- Ti<sub>3</sub>HfO<sub>8</sub> in Immm: LDA (VWN) theoretical band gap 1.9 eV
- tetragonal BiOI in P4/nmm: HSE06@PBE theoretical band gap 2.3 eV; vs experimental value: band gap 1.89 eV (matlockite (PbFCl type), single crystal, indirect)
- GaIn<sub>3</sub>N<sub>4</sub> in R3m, (11-20) face, 3.4 Å thin film: r²SCAN theoretical band gap 1.5 eV
- Si<sub>5</sub>C<sub>3</sub>SnGe in Cm: PBE theoretical band gap 0.0 eV
- wolframite-type TaScO<sub>4</sub>: LDA theoretical band gap 4.1 eV
- SnSi<sub>3</sub>C<sub>4</sub> in P3m1, (11-20) face, 4.8 Å thin film: PBE theoretical band gap 0.0 eV
- SiC in P-6m2, atomically thin sheet, 3 ML: rev-vdW-DF2 theoretical band gap 1.8 eV; vs experimental value: bulk SiC (4H, P63mc): band gap 3.26 eV (below 5 K)
- Rb<sub>4</sub>HCl<sub>3</sub> in P4/mmm, (110) face, 6.5 Å thin film: PBE0@PBE theoretical band gap 4.6 eV
- BiSbSeTe<sub>2</sub> in C2/m: rSCAN (remark: doubtful: the gap is so narrow that the bands may be crossed or inverted) theoretical band gap 0.1 eV
- Ga5P2As3 in R3m, (11-20) surface, 3.9 Å film: PBEsol theoretical band gap 1.6 eV; vs experimental value: bulk GaAs0.6P0.4 (alloy, F-43m): band gap 1.91 eV (300 K)
- NaGeSiN<sub>3</sub> in Cm: PBE0@PBE theoretical band gap 5.0 eV
- LiSbTe2 in P-421m, (100) surface, 7.3 Å film: HSE06 theoretical band gap 1.3 eV
- MoNbAs<sub>4</sub> in P1: optB88-vdW theoretical band gap 0.0 eV
- diamond (C): PBE theoretical band gap 4.1 eV; vs experimental value: band gap 5.4 eV (diamond, 298 K)
- Zr<sub>3</sub>Hf<sub>2</sub>N<sub>5</sub> in C2/m, (100) face, 13.9 Å thin film: PBEsol theoretical band gap 0.0 eV
- BiSbV<sub>2</sub>O<sub>8</sub> in P422: PBE+U theoretical band gap 1.1 eV
- TiMo5 in P4/mmm, (101) surface, 6.0 Å film: PBE theoretical band gap 0.0 eV
- BaSrTiO4 in I4mm: PBE theoretical band gap 2.0 eV
- InGa5Te5Se, sheet: PBE theoretical band gap 1.3 eV
- α-quartz GeO<sub>2</sub> in P3<sub>1</sub>21, (0001) face, 9.5 Å thin film: HSE06@PBE theoretical band gap 5.4 eV; vs experimental value: bulk GeO2 (hexagonal, quartz type, P3121): band gap 6.6 eV
- PdSe<sub>2</sub>O<sub>5</sub> in C2/c: PW91 theoretical band gap 0.8 eV
- Zn<sub>2</sub>CuAg in P4/mmm, (110) face, 6.4 Å thin film: WC theoretical band gap 0.0 eV
- delta-GaSe in P63mc, sheet, 2 layers: HSE06@PBE theoretical band gap 2.2 eV; vs experimental value: GaSe (P63mc): band gap 2.3 eV (film, 3 layers, 77 K, scanning tunnelling spectroscopy)
- MoWO<sub>6</sub> in Amm2: LDA (remark: doubtful: the gap is so narrow that the bands may be crossed or inverted) theoretical band gap 0.1 eV
- BiSbNi<sub>2</sub> in P-6m2: r2SCAN+rVV10 theoretical band gap 0.0 eV
- NiPdSi<sub>2</sub> in Pmn2<sub>1</sub>, (010) face, 16.1 Å thin film: RPBE theoretical band gap 0.0 eV
- GaRu<sub>2</sub>P in P2<sub>1</sub>, (001) face, 9.7 Å thin film: PBEsol theoretical band gap 0.0 eV
- TiTaSi<sub>2</sub> in Pmmm: PW91 theoretical band gap 0.0 eV
- LaNi2Si2, (100) film, about 8 Å thick (on the ordered crystal's own axes), with Y for the outermost La: PBEsol theoretical band gap 0.0 eV
- PdPtSi in F-43m, (110) face, 4.1 Å thin film: PBEsol theoretical band gap 0.0 eV
- SnGe in P-3m1, (10-10) face, 11.1 Å slab, dangling bonds saturated with H: rev-vdW-DF2 theoretical band gap 0.0 eV
- L12 SnPd<sub>3</sub> in Pm-3m, (111) face, 4.7 Å thin film: HSE06 theoretical band gap 0.0 eV